Crystal, Space group, Case, Functional, Remark, Result, observed
Ta2NbMo3, P4/mmm, -, vdW-DF3-opt2, -, DOS near EF (about ±0.4 eV) 0.755 states/eV per atom, -
simple cubic BaBiO3, -, under 2 GPa, DFT (LDA), -, DOS near EF (about ±0.2 eV) 0.153 states/eV per atom; Voigt–Reuss–Hill shear modulus 67.46 GPa; Young's modulus E in the Hill approximation 173.3 GPa; c11 273.9 GPa; c12 64.20 GPa; c44 49.84 GPa, -
Ba2TiOS3, Immm, -, SevenNet-0+D3(BJ) (machine-learned potential), -, lowest zone-center optical phonon frequency (negative if imaginary) -424.5 cm-1, -
KIrTe2, R-3m, -, DFT (r2SCAN), doubtful: two programs disagree under PBEsol, hole eff. mass (directional harmonic avg.) 1.238 m_0, -
L21 TiCo2Al, -, -, DFT (r2SCAN), -, "ρ 6.563 g/cc; average nearest-neighbor distance 2.511 Å; cell length a 5.799 Å; ⟨dNN⟩ (Co site, 8-fold coordination) 2.511 Å", a = 5.847 Å
Co2NiAl, Fm-3m, +1.6% uniaxial strain along [111], MEAM (force field), -, E_strain 3.107 meV atom⁻¹; uniaxial stress (tension positive) 5.358 GPa, -
WPt2Se4STe, Cm, -, HLE17, -, DOS near EF (about ±0.2 eV) 0.387 states/eV per atom, -
Ga7N2P5, I-4m2, -, WC, -, calculated smallest direct gap 0.399 eV, -
KAg2PCl6, R3, "(0001) biaxial strain, ε∥ = +3%, ε⊥ = 0", DFT (PBEsol), -, hole eff. mass (directional harmonic avg.) 2.403 m_0; E_strain 3.355 meV atom⁻¹; mean biaxial stress (tension positive) 0.674 GPa, -
Co2B, I4/mcm, -, HSE12s, doubtful: it relaxed to a cell whose proportions differ from the given one's by over 8%, mean atomic volume 9.6 A^3/atom, volume = 8.85 Å³/atom (diffraction)
CaMgGa4, P6/mmm, -, PET-OMAD-S (machine-learned potential), without LO-TO splitting, maximum zone-center phonon frequency (no LO-TO splitting) 233 cm-1, -
Sr2AuSbO6, C2/m, -, DFT (r2SCAN), -, ρ 6.845 g/cc; average nearest-neighbor distance 2.070 Å; cell length a 11.05 Å; lattice parameter b 5.444 Å; c lattice constant 5.113 Å; interaxial angle β in the conventional cell 111.5 °, -